{"compound": "Ti", "space_group": "Im-3m", "lab value": "bulk modulus 89.6 GPa (β, adiabatic, just above the transformation temperature to the β-phase)", "method": "r²SCAN", "K0 [GPa]": 102}
{"compound": "scandium aluminum nitride Sc2AlN3", "space_group": "I-4m2", "method": "MACE-MPA-0 (machine-learned potential)", "remark": "doubtful: it relaxed to a cell whose proportions differ from the given one's by over 8%", "K0 [GPa]": 156}
{"compound": "VCo2Pb", "space_group": "Fm-3m", "method": "PET-OMat-S (machine-learned potential)", "K0 [GPa]": 143}
{"compound": "L10 iron palladium", "method": "EAM (force field)", "K0 [GPa]": 175}
{"compound": "In2Ga3Al3N8", "space_group": "Pm", "method": "PET-OMAD-S (machine-learned potential)", "K0 [GPa]": 170}
{"compound": "B2Al3As3Sb2", "space_group": "R3m", "method": "MACE-MPA-0 (machine-learned potential)", "K0 [GPa]": 78}
{"compound": "intermetallic LaNiLi", "space_group": "P-62m", "method": "PET-OMat-S (machine-learned potential)", "K0 [GPa]": 45}
{"compound": "cesium lithium oxide CsLiO", "space_group": "P6_3/mmc", "method": "optB88-vdW", "K0 [GPa]": 43}
{"compound": "ruthenium diphosphide", "space_group": "Pnnm", "system": "at the lattice parameters of RuAs2", "method": "PET-MAD-S 1.6 (machine-learned potential)", "K0 [GPa]": 149}
{"compound": "indium scandium oxide InScO3", "space_group": "R32", "method": "MACE-MPA-0 (machine-learned potential)", "K0 [GPa]": 160}
{"compound": "rock-salt ZrN", "space_group": "Fm-3m", "lab value": "bulk modulus 216 GPa (single crystal, from measured single-crystal elastic constants)", "method": "LDA", "K0 [GPa]": 284}
{"compound": "germanium(II) telluride", "space_group": "P6_3/mmc", "lab value": "GeTe (R3m): bulk modulus 36.7 GPa (resonant ultrasound spectroscopy at room temperature)", "method": "WC", "K0 [GPa]": 56}
{"compound": "intermetallic ScFeRh", "space_group": "Imma", "method": "PET-OMat-S (machine-learned potential)", "K0 [GPa]": 109}
{"compound": "HgZn3S3Te", "space_group": "Cm", "method": "MACE-MPA-0 (machine-learned potential)", "K0 [GPa]": 49}
{"compound": "ordered AlSb0.75P0.25", "space_group": "P-43m", "method": "PET-OMAD-S (machine-learned potential)", "K0 [GPa]": 57}
{"compound": "lead zirconium tin oxide Pb5Zr3Sn2O15", "space_group": "R3m", "method": "MACE-MPA-0 (machine-learned potential)", "K0 [GPa]": 112}
{"compound": "intermetallic NbRu2Ag", "space_group": "Fm-3m", "method": "GGA-PBEsol", "K0 [GPa]": 238}
{"compound": "GeSi7", "space_group": "Pm", "system": "on the lattice of SnSi7", "method": "r²SCAN", "K0 [GPa]": 71}
{"compound": "ordered Na0.75Li0.25S", "space_group": "P-3m1", "method": "PET-MAD-S 1.6+D3(BJ) (machine-learned potential)", "remark": "doubtful: the cell is unstable against strain in DFT", "K0 [GPa]": 32}
{"compound": "Ni2Zn2SbAs", "space_group": "P4mm", "method": "GGA-PBEsol", "K0 [GPa]": 128}
{"compound": "intermetallic YMnAl", "space_group": "P4/nmm", "method": "GGA-PBEsol", "K0 [GPa]": 79}
{"compound": "B2 CdAg", "method": "r2SCAN+rVV10", "K0 [GPa]": 96}
{"compound": "intermetallic MoGa2", "space_group": "P6_3/mmc", "method": "PET-MAD-S 1.6 (machine-learned potential)", "K0 [GPa]": 137}
{"compound": "Al3P2As", "space_group": "I-4m2", "method": "GFN1-xTB (tight binding)", "K0 [GPa]": 69}
{"compound": "PbGe2C3", "space_group": "P3m1", "method": "GGA-PBE", "K0 [GPa]": 126}
{"compound": "vanadium nickel arsenide VNiAs", "space_group": "F-43m", "system": "at the lattice parameters of VNiSb", "method": "SevenNet-l3i5 (machine-learned potential)", "K0 [GPa]": 96}
{"compound": "intermetallic La2Cu2Ag", "space_group": "P4/mbm", "method": "PBE+D3", "K0 [GPa]": 58}
{"compound": "intermetallic NiCuAl4", "space_group": "P4/mmm", "method": "MACE-MPA-0 (machine-learned potential)", "K0 [GPa]": 104}
{"compound": "ScAs", "space_group": "Fm-3m", "system": "on the lattice of YAs", "method": "BLYP", "K0 [GPa]": 33}
{"compound": "Ga3AlN2P2", "space_group": "Cmm2", "method": "MACE-MPA-0 (machine-learned potential)", "K0 [GPa]": 89}
{"compound": "CdHgSeTe", "space_group": "Pmm2", "method": "GGA-PBE", "K0 [GPa]": 39}
{"compound": "WNbS3Se", "space_group": "P3m1", "method": "GFN1-xTB (tight binding)", "K0 [GPa]": 54}